Simulation summary

| compound | space group | system | method | remark | result | measured |
|---|---|---|---|---|---|---|
| AgTiTaO5 | P-1, triclinic | (010)-oriented surface | r²SCAN | - | E_surf 0.7 J/m2 | - |
| Ba6Pt5Te16 | C2/m, monoclinic | - | r²SCAN | - | volume per atom 35 Å³/atom | - |
| SiTeS | Cc, monoclinic | - | the study of doping limits (r2SCAN+rVV10, against HSE06's band edges) | - | p-type pinning level E_pin − E_VBM -0.58 eV; n-type doping limit below the CBM 0.15 eV; larger of the doping-limit offsets EC − E_lim(n) and E_lim(p) − EV 0.15 eV | - |
| ScZr2C2O2 | R-3m | - | r²SCAN | - | net magnetic moment μ 0.0 μ_B/atom | - |
| scandium(III) selenide | R-3m, rhombohedral | element: Se | r2SCAN+rVV10 | - | formation energy of a surface Se vacancy 4.02 eV | - |
| ordered HgTe0.25Se0.5S0.25 | I-42m, tetragonal | - | r2SCAN+rVV10 | - | formation energy per atom -0.2 eV per atom | - |
| Mn5Bi | P4/nmm, tetragonal | - | r²SCAN | - | volumetric mass density 6.79 g/cm3; decomposition energy (negative if stable) 91 meV/atom; cohesion energy 3.00 eV per atom; density of states at the Fermi energy 0.60 per eV per atom | - |
| chalcopyrite beryllium silicon nitride | - | - | r²SCAN | - | bulk modulus B0 236 GPa | - |
| AgNi2AlO6 | C2/m | - | r²SCAN | - | formation energy per atom -1.4 eV per atom | - |
| Ti4PbC3 | P63/mmc, hexagonal | (0001)-oriented surface | r²SCAN | - | E_surf 1.3 J/m2 | - |
| Ga3CrO6 | P21/m, monoclinic | - | r2SCAN+U | - | surface energy weighted by Wulff facet area fractions 0.96 J/m2; surface area fraction of the dominant form on the equilibrium crystal shape 45 %; flatness of the crystal's equilibrium form 1.68; crystal elongation from the Wulff construction 1.21; particle sphericity from the Wulff construction 0.79; formation energy at a particle size of 5 nm -2.130 eV per atom | - |
| K6Mo2O9 | Fm-3m, cubic | - | r²SCAN | - | net magnetic moment μ 0.0 μ_B/atom | - |
| ordered inverse spinel magnesium orthostannate | P4122, tetragonal | - | r²SCAN | - | volume per atom 12 Å³/atom | - |
| HgZr4N3 | P63/mmc, hexagonal | - | PBEsol | - | volume per atom 14 Å³/atom | - |
| Y3Ni2RhSb3 | Pnma, orthorhombic | - | r²SCAN | - | bulk modulus B0 108 GPa | - |
| W4B7N7S8 | P-6, hexagonal | - | r²SCAN | - | formation energy per atom -1.1 eV per atom | - |
| LiY7Ni7TiF40 | P1, triclinic | - | r2SCAN+U | - | bulk modulus B0 59 GPa | - |
| Na3PtO4 | I4/m, tetragonal | - | r²SCAN | - | net magnetic moment μ 0.0 μ_B/atom | - |
| ThScCu4 | F-43m, cubic | (110)-oriented surface | r²SCAN | - | E_surf 1.4 J/m2 | - |
| BaLa2W6Si6C3 | P4/mmm | - | r²SCAN | - | bulk modulus B0 156 GPa | - |
| Ag20Bi3RuF32 | I-4, tetragonal | - | HSEsol | the magnetic order is undecided | largest site-resolved magnetic moment 3.45 μB; saturation magnetisation μ_0M_s 0.08 T | - |
| Si2S3 | P-31m, trigonal | - | r2SCAN+rVV10 | - | formation energy per atom -0.6 eV per atom | - |
| scheelite-type hafnium silicate | I41/a, tetragonal | Ag interstitial (Ag_{i}) | r2SCAN, against HSE06's band edges | - | depth of the donor charge transition level from the CBM 1.47 eV; EA − EV 5.26 eV; deepest defect energy level (above the VBM or below the CBM, whichever is closer) 2.54 eV | - |
| nickel tantalate | P321, trigonal | - | r2SCAN+U | - | G 109 GPa; elastic modulus 281 GPa | - |
| Ru4Zn2Si3 | I4/mmm, tetragonal | - | r²SCAN | - | net magnetic moment μ 0.0 μ_B/atom | - |
| HfMn6Sn6 | P6/mmm | - | r²SCAN | - | net magnetic moment μ 0.0 μ_B/atom | - |
| PaRu2Ge2 | I4/mmm, tetragonal | - | r²SCAN | - | volume per atom 18 Å³/atom | - |
| BN | P-62c | - | HSE06 | - | theoretical smallest direct gap 5.40 eV | BN (hexagonal (h-BN), P63/mmc): smallest direct gap = 6.4 eV (film, 300 K, photocurrent spectroscopy) |
| HfMo7 | C2/m, monoclinic | (111)-oriented surface | r²SCAN | - | E_surf 3.1 J/m2 | - |
| SrZrGeO5 | C2/c, monoclinic | - | derived from HSE06, and from the study of self-trapping (r2SCAN, with the carrier's self-interaction removed), with any spin-orbit correction | - | theoretical self-trapped electron level above the VBM (any SOC correction included in the gap) 3.48 eV | - |
| Ba3H2Si2O6 | R-3m, rhombohedral | (01-15)-oriented surface, against: Si | band alignment (HSE06, as a correction to r2SCAN+rVV10) | - | HSE06 electron injection barrier from Si 3.85 eV; VBO relative to Si (HSE06, positive for a VBM below that of Si) 0.94 eV; minimum band offset relative to silicon (HSE06) 0.94 eV | - |
| ordered Bi2Te0.5Se2.5 | R-3m, rhombohedral | - | r2SCAN+rVV10 | - | volumetric mass density 7.48 g/cm3; cohesion energy 3.01 eV per atom | - |